First-principles data

Cs4BiPO5 (Cm) by MACE-MPA-0+D3(BJ) (machine-learned potential) -> volume 26.1 Å³ per atom
VP2O6F2 (P-3, No. 147) by r2SCAN+D3(BJ) -> volume 12.4 Å³ per atom
CuMo8 (I4/mmm, No. 139), +1% uniaxial strain parallel to [110] by EAM (force field) -> volume 15.5 Å³ per atom
Zn3SeTe2 (C222, No. 21), (001)-plane biaxial strain: -1.5% by r2SCAN meta-GGA -> volume 23.7 Å³ per atom
Ti3InN (Pm-3m, No. 221) by DFT (PBEsol) -> volume 14.3 Å³ per atom
TiAlB4 (P6/mmm), -1.5% biaxial strain in the (11-20) plane by CHGNet 0.3.0 (machine-learned potential) -> volume 8.4 Å³ per atom
Co2TiSi2 (I4/mmm, No. 139) by MS1 -> volume 12.5 Å³ per atom
LaY5Sb6 (C2/m) by DFT (PBEsol) -> volume 29.4 Å³ per atom
L12 TiAl3 (Pm-3m), -0.75% biaxial strain in the (001) plane by rSCAN -> volume 15.3 Å³ per atom
zinc-blende HgS by MS1 -> volume 26.2 Å³ per atom; vs measured: volume 25.05 Å³/atom (diffraction)
Hg2Mg2SSe3 (P3m1, No. 156) by PET-OMAD-S (machine-learned potential) -> volume 26.5 Å³ per atom
kesterite Cu2ZnGeTe4, +1% uniaxial strain parallel to [001] by PBEsol+D3(BJ)+U -> volume 25.5 Å³ per atom
Sc5Co (C2/m, No. 12), (001)-plane biaxial strain: -1% by PET-OMat-S (machine-learned potential) -> volume 21.3 Å³ per atom
Te2Se (P63mc) by HSE06+D3 -> volume 30.2 Å³ per atom
β-BeO, -3% uniaxial strain parallel to [100] by DFT (PBEsol) -> volume 7.0 Å³ per atom; vs measured: unstrained BeO (P42/mnm): volume 6.97 Å³/atom (diffraction)
In6S7 (P21/m, No. 11), (010)-plane biaxial strain: -0.75% by PET-OMat-S (machine-learned potential) -> volume 23.9 Å³ per atom; vs measured: unstrained In6S7 (P21/m): volume 22.86 Å³/atom (diffraction)